Calculated properties

Calculations on NaInSe2 in R-3m (on the r2SCAN structure) with DD-r²SCANH with spin-orbit coupling yield a calculated direct band gap of 2.49 eV.

When LaPt2 (Fd-3m) is measured, a = 7.776 Å (C15). Calculations on C15 LaPt$_{2}$ with vdW-DF-cx yield an a-axis length of 7.762 Å.

Calculations on MgZn2-type ScOs$_{2}$ with optB86b-vdW yield a mean atomic volume of 17 Å³ per atom.

In experiments on Cs2Hg3S4 (Ibam), the band gap is 2.81 eV (direct). With LAK, we obtain for Cs$_{2}$Hg$_{3}$S$_{4}$ in Ibam (lattice parameters and atomic positions from r2SCAN+rVV10) a calculated direct band gap of 2.54 eV.

When CsF (Fm-3m) is measured, the formation enthalpy is -553.5 kJ/mol, or -2.868 eV/atom (cubic, 298 K). Calculations on rock-salt CsF in Fm-3m with optB86b-vdW yield a ΔE$_{f}$ of -2.8 eV per atom.

In the lab, SrSe (Fm-3m) shows an electronic permittivity of 4.8 (rock-salt). Calculations on NaCl-type SrSe (lattice parameters and atomic positions from r2SCAN+rVV10) with PBEsol (remark: on the structure from r²SCAN+rVV10) yield a high-frequency dielectric constant of 5.34.

Calculations on WB4 in P63/mmc with HSE06+D3 yield an a-axis length of 2.911 Å and a c of 10.864 Å.

In the lab, WOF4 (C2/m) shows a formation enthalpy of -1394.4 kJ/mol (298.15 K). With vdW-DF2, we obtain for WOF$_{4}$ in P-1 a ΔE$_{f}$ of -2.8 eV per atom.

Calculations on Fe$_{4}$O$_{5}$ in Cmcm with revTPSS yield a calculated bandgap energy of 0.0 eV.

In the lab, ZrS3 (P21/m) shows a band gap of 2.0 eV (roughly, at an unstated temperature). With HSE06, we obtain for ZrS3 in P21/m a calculated bandgap energy of 2.0 eV.

In experiments on NaBiO3 (R-3), the optical gap is 2.6 eV (at an unstated temperature). Calculations on ilmenite NaBiO$_{3}$ (based on the r2SCAN crystal structure) with HSE06 yield a calculated bandgap energy of 2.6 eV.

When Ba3GeS5 (Pnma) is measured, a = 12.053, b = 9.55, c = 8.598 Å (296 K, diffraction, on the paper's own axes). Calculations on Ba$_{3}$GeS$_{5}$ in Pnma with PBEsol yield an a-axis length of 11.858 Å, a unit-cell parameter b of 9.500 Å and a c of 8.517 Å.

Experimentally, AlN (P63mc) has a shear modulus of 127 GPa (typical polycrystalline ceramic, density 3.23 g/cm3), a Young's modulus of 350 GPa (hexagonal, ceramic), a Poisson's ratio of 0.234 (polycrystal, ultrasonic), a C11 of 411 GPa (wurtzite, single crystal, Brillouin scattering), a C12 of 140 GPa and a C13 of 99 GPa (wurtzite, 298 K). Calculations on wurtzite AlN with optB86b-vdW yield a polycrystalline shear modulus G of 122 GPa, a tensile modulus (isotropic) of 303 GPa, an isotropic transverse contraction ratio of 0.245, an elastic modulus C$_{11}$ of 380 GPa, an elastic modulus C$_{12}$ of 133 GPa and an elastic modulus C$_{13}$ of 101 GPa.

When MoSi2 (I4/mmm) is measured, the shear modulus is 162.9 GPa (tetragonal, 298 K, sample density 5.966 g/cm3, about 95% dense), the Young's modulus is 407 GPa (ceramic, 5% porosity), the Poisson's ratio is 0.165 (tetragonal), the C11 is 417 GPa, the C12 is 115 GPa (C11b, single crystal, 0 K values) and the C13 is 83.8 GPa. With LDA, we obtain for C11b MoSi$_{2}$ a polycrystalline shear modulus G of 194 GPa, a tensile modulus (isotropic) of 454 GPa, an isotropic transverse contraction ratio of 0.167, an elastic modulus C$_{11}$ of 428 GPa, an elastic modulus C$_{12}$ of 126 GPa and an elastic modulus C$_{13}$ of 100 GPa.

As measured, AlP (F-43m) has a cohesive energy of 4.2 eV per atom (zincblende). With r²SCAN+rVV10, we obtain for cubic AlP an atomisation energy per atom of 4.37 eV per atom.

Measurements on Cu3SbSe4 (I-42m) find a volume of 22.59 Å³/atom (diffraction). With HSEsol, we obtain for famatinite-type Cu$_{3}$SbSe$_{4}$ a mean atomic volume of 22 Å³ per atom.